Simulation summary

Crystal	Space group	System	Method	Computed band gap E$_g$ [eV]	measured
Bi2Se2Te	R3m	sheet, 2 layers	r2SCAN+rVV10	0.67	bulk Bi2Se2Te (alloy, R-3m): band gap 0.25 eV (ARPES at 10-80 K)